{"compound": "hafnium monosilicide", "space_group": "Pnma", "system": "(101) face, outer planes as cut: Si/Si/HfSi/Hf at depths of 0.0/0.8/1.2/2.3 Å, axes: 6.9 × 3.8 × 5.2 Å", "method": "RPBE//rev-vdW-DF2", "remark": "not checked against measurements", "work function φ [eV]": 4.87}
{"compound": "intermetallic Ni2Al3", "space_group": "P-3m1", "system": "(11-21) face, outer planes as cut: Al/Al/Ni/Al at depths of 0.0/0.6/0.9/1.2 Å, axes: 4.0 × 4.0 × 4.9 Å", "method": "r²SCAN+rVV10//rev-vdW-DF2", "remark": "not checked against measurements", "work function φ [eV]": 4.27}
{"compound": "dinickel silicide", "space_group": "Pnma", "system": "(102) face, outer planes as cut: Si/Si/Si/Ni at depths of 0.0/0.1/0.2/0.4 Å, axes: 5.0 × 3.7 × 7.0 Å", "lab value": "Ni2Si (Pnma): work function 4.94 eV", "method": "r²SCAN+rVV10//rev-vdW-DF2", "remark": "not checked against measurements", "work function φ [eV]": 4.80}
{"compound": "trimolybdenum silicide", "space_group": "Pm-3n", "system": "(111) face, outer planes as cut: Mo3/Si/Mo3/Si at depths of 0.0/0.7/1.4/2.1 Å", "method": "rev-vdW-DF2", "remark": "not checked against measurements", "work function φ [eV]": 4.26}
{"compound": "platinum dialuminide", "space_group": "Fm-3m", "system": "(221) face, outer planes as cut: Al2/Pt/Al2/Pt at depths of 0.0/0.5/1.0/1.5 Å", "method": "rev-vdW-DF2", "remark": "not checked against measurements; the surface reconstructs far from this termination", "work function φ [eV]": 4.29}
{"compound": "elemental rhodium", "space_group": "Fm-3m", "system": "(465) face, off-cut from (111), not reconstructed", "lab value": "Rh (fcc, Fm-3m): work function 4.98 eV (298 K)", "method": "r²SCAN+rVV10 on rescaled PBEsol geometries", "remark": "not checked against measurements; run without spin, though a magnetic state lies lower", "work function φ [eV]": 5.00}
{"compound": "NiSi2", "system": "(223) surface, fluorite structure, unreconstructed, terrace ending in a whole Si-Ni-Si layer, vicinal to (111), lowest-energy edge termination in PBEsol at midway chemical potentials, whose least coordinated atom is Si with 5 neighbours, stoichiometric", "method": "RPBE on rescaled PBEsol geometries", "remark": "not checked against measurements", "work function φ [eV]": 4.63}
{"compound": "nickel monosilicide", "space_group": "Pnma", "system": "(011) face, outer planes as cut: Ni2/Si2/Si2/Ni2 at depths of 0.0/0.8/1.7/2.5 Å, axes: 5.2 × 3.4 × 5.6 Å", "lab value": "NiSi (Pnma): work function 4.82 eV", "method": "rev-vdW-DF2", "remark": "not checked against measurements", "work function φ [eV]": 4.68}
{"compound": "tantalum trialuminide", "space_group": "I4/mmm", "system": "(213) face, outer planes as cut: Al/Ta/Al/Al at depths of 0.0/0.4/0.7/1.1 Å, axes: 3.8 × 3.8 × 8.6 Å", "lab value": "Al3Ta (phase not stated): work function 3 eV (1500 K, approximate)", "method": "optB88-vdW//rev-vdW-DF2", "remark": "not checked against measurements", "work function φ [eV]": 4.45}
{"compound": "Cu(111) with Cr on 1/4 of the lattice sites of the first layer", "method": "DFT (PBEsol)", "remark": "the added element's arrangement is assumed", "work function φ [eV]": 4.72}
{"compound": "rhodium silicide (Rh2Si)", "space_group": "Pnma", "system": "(102) face, outer planes as cut: Rh/Rh/Rh/Rh at depths of 0.0/0.5/0.9/1.1 Å, axes: 5.5 × 3.9 × 7.4 Å", "method": "r²SCAN+rVV10//rev-vdW-DF2", "remark": "not checked against measurements", "work function φ [eV]": 4.67}
{"compound": "cobalt disilicide", "space_group": "Fm-3m", "system": "(331) face, outer planes as cut: Si/Si/Co/Si at depths of 0.0/0.6/0.9/1.2 Å", "lab value": "CoSi2 (Fm-3m): work function 4.55 eV (polycrystal)", "method": "r²SCAN+rVV10//rev-vdW-DF2", "remark": "not checked against measurements", "work function φ [eV]": 5.32}
{"compound": "zirconium disilicide", "space_group": "Cmcm", "system": "(011) face, outer planes as cut: Si/Si/Zr/Si2 at depths of 0.0/0.4/0.6/1.1 Å, axes: 3.7 × 14.8 × 3.7 Å", "lab value": "ZrSi2 (Cmcm): work function 3.95 eV", "method": "rev-vdW-DF2", "remark": "not checked against measurements; the surface reconstructs far from this termination", "work function φ [eV]": 4.50}
{"compound": "bare RuAl(110) surface", "method": "r²SCAN on r²SCAN+rVV10 geometries", "work function φ [eV]": 4.75}
{"compound": "niobium disilicide", "space_group": "P6422", "system": "(10-12) face, outer planes as cut: Si/NbSi/Nb/NbSi at depths of 0.0/0.4/0.8/1.3 Å", "lab value": "NbSi2 (P6222): work function 4.2 eV", "method": "optB88-vdW//rev-vdW-DF2", "remark": "not checked against measurements", "work function φ [eV]": 4.41}
{"compound": "scandium monosilicide", "space_group": "Cmcm", "system": "(130) face, outer planes as cut: Si/Sc/Sc/Si at depths of 0.0/0.4/0.8/1.2 Å, axes: 4.0 × 9.9 × 3.7 Å", "method": "r²SCAN+rVV10//rev-vdW-DF2", "remark": "not checked against measurements", "work function φ [eV]": 4.06}
{"compound": "CoSi", "space_group": "P213", "system": "(210) surface, outer planes as cut: CoSi/CoSi/CoSi/Si at depths of 0.0/1.4/1.6/1.7 Å", "lab value": "CoSi (P213): work function 4.87 eV (polycrystal)", "method": "rev-vdW-DF2", "remark": "not checked against measurements", "work function φ [eV]": 4.62}
{"compound": "vanadium disilicide", "space_group": "P6222", "system": "(11-20) face, outer planes as cut: V2Si2/Si2/VSi2/V2Si4 at depths of 0.0/0.1/1.2/2.3 Å", "lab value": "VSi2 (P6222): work function 3.2 eV (298 K)", "method": "optB88-vdW//rev-vdW-DF2", "remark": "not checked against measurements", "work function φ [eV]": 4.47}
{"compound": "scandium trialuminide", "system": "(221) face, L12 structure, unreconstructed, vicinal to (111), second lowest-energy edge termination in PBEsol at midway chemical potentials, whose least coordinated atom is Al with 7 neighbours, with 0.33 fewer Sc atoms per period than the crystal and its terraces would have", "method": "RPBE on rescaled PBEsol geometries", "remark": "not checked against measurements", "work function φ [eV]": 4.03}
{"compound": "iridium monosilicide", "space_group": "Pnma", "system": "(100) face, outer planes as cut: Ir2/Si/Si/Ir2 at depths of 0.0/1.0/1.8/2.8 Å, axes: 5.6 × 3.3 × 6.3 Å", "lab value": "IrSi (Pnma): work function 5.08 eV (photoemission in UHV)", "method": "rev-vdW-DF2", "remark": "not checked against measurements", "work function φ [eV]": 5.28}
{"compound": "Mo(110) with Cr in a quarter of its top layer", "method": "r²SCAN+rVV10", "remark": "the added element's arrangement is assumed", "work function φ [eV]": 4.68}
{"compound": "wolfram", "space_group": "Im-3m", "system": "(750) face, off-cut from (110), not reconstructed", "lab value": "W (Im-3m): work function 4.5 eV (approximate)", "method": "LDA on rescaled PBEsol geometries", "remark": "not checked against measurements", "work function φ [eV]": 4.83}
{"compound": "adsorbate-free Ag(111)", "method": "r²SCAN on r²SCAN+rVV10 geometries", "work function φ [eV]": 4.43}
{"compound": "MoSi2", "space_group": "I4/mmm", "system": "(112) surface, outer planes as cut: Si/Si/Mo/Si at depths of 0.0/0.7/1.3/2.0 Å, axes: 3.2 × 3.2 × 7.9 Å", "lab value": "MoSi2 (I4/mmm): work function 4.73 eV", "method": "RPBE//rev-vdW-DF2", "remark": "not checked against measurements", "work function φ [eV]": 4.39}
{"compound": "nickel monoaluminide", "space_group": "Pm-3m", "system": "(430) face, off-axis (110), non-reconstructed, step termination of lowest PBEsol energy at midpoint μ, min. coordination 8 at Al, aluminum surplus of 0.5 atoms/period after accounting for bulk and terraces", "lab value": "NiAl (CsCl structure (B2), Pm-3m): work function 4.81 eV ((110) face, photoemission low-energy cutoff)", "method": "LDA on rescaled PBEsol geometries", "remark": "not checked against measurements", "work function φ [eV]": 4.73}
{"compound": "bare WC(0001), ending in W", "method": "r²SCAN+rVV10", "work function φ [eV]": 5.18}
{"compound": "CuAl", "space_group": "C2/m", "system": "(100) surface, outer planes as cut: Cu/Al/Al/Cu at depths of 0.0/0.1/0.5/1.3 Å, axes: 12.1 × 4.1 × 6.9 Å", "method": "r²SCAN+rVV10//rev-vdW-DF2", "remark": "not checked against measurements", "work function φ [eV]": 4.08}
{"compound": "dipalladium silicide", "space_group": "P-62m", "system": "(10-11) face, outer planes as cut: Pd/Pd/Pd/Si at depths of 0.0/0.3/0.8/1.0 Å", "lab value": "Pd2Si (P-62m): work function 5.1 eV (approximate mid-value of reported values)", "method": "optB88-vdW//rev-vdW-DF2", "remark": "not checked against measurements", "work function φ [eV]": 4.83}
{"compound": "elemental ruthenium", "space_group": "P63/mmc", "system": "(6-1-50) face, unreconstructed stepped surface, (10-10) terraces with closely spaced top two planes, edge termination second lowest in PBEsol energy, with 5-fold coordinated Ru as its least coordinated atom", "lab value": "Ru (hcp, P63/mmc): work function 4.71 eV (298 K)", "method": "DFT (PBEsol)", "remark": "not checked against measurements", "work function φ [eV]": 4.65}
{"compound": "rhodium monosilicide", "space_group": "Pnma", "system": "(110) face, outer planes as cut: Si/Rh2/Si/Si at depths of 0.0/0.5/1.0/1.4 Å, axes: 5.6 × 3.1 × 6.4 Å", "method": "rev-vdW-DF2", "remark": "not checked against measurements", "work function φ [eV]": 4.84}
{"compound": "Ta(110) with Pt in a quarter of its top layer", "method": "DFT (PBEsol)", "remark": "the added element's arrangement is assumed", "work function φ [eV]": 4.54}
{"compound": "iridium", "space_group": "Fm-3m", "system": "(132) face, off-cut from (111), not reconstructed", "lab value": "Ir (fcc, Fm-3m): work function 5.03 eV (thermal work function)", "method": "DFT (PBEsol)", "remark": "not checked against measurements", "work function φ [eV]": 5.17}